First-principles data

[MACE-MPA-0 (machine-learned potential)] CdCuAgY [F-43m]: mean atomic volume = 20.5 Å^3/atom
[GGA-PBEsol] TiMoCSi [R3m], P = 1.5 GPa: mean atomic volume = 12.7 Å^3/atom
[rigid-ion Morse (force field)] CaGe4O9 [C2]: mean atomic volume = 12.8 Å^3/atom
[PET-OMat-S (machine-learned potential)] GeSi7 [R-3m]: mean atomic volume = 20.8 Å^3/atom
[r²SCAN] Mo12As3P [Fm-3]: mean atomic volume = 14.9 Å^3/atom
[r²SCAN] Cd4SeTeS2 [Amm2], +1.6% biaxial strain in the (100) plane: mean atomic volume = 29.1 Å^3/atom
[r²SCAN] ZnS [P63mc], at 2.5 GPa: mean atomic volume = 19.0 Å^3/atom [experiment: ZnS (16-layer polytype, P63mc) at ambient pressure: volume 19.78 Å³/atom (diffraction)]
[rVV10] alpha-O [C2/m], at 3 GPa: mean atomic volume = 13.5 Å^3/atom
[r²SCAN] Pb7S3SeTe3 [R3m], biaxially strained by -4.5% in the (10-10) plane: mean atomic volume = 29.4 Å^3/atom
[r²SCAN] Ge3Si2C [P3m1]: mean atomic volume = 18.2 Å^3/atom
[DFT-LDA] RbBrCl2 [R-3m]: mean atomic volume = 27.2 Å^3/atom
[r²SCAN] Ga4AgCuNi6 [I4/mmm], biaxially strained by +1% in the (100) plane: mean atomic volume = 12.2 Å^3/atom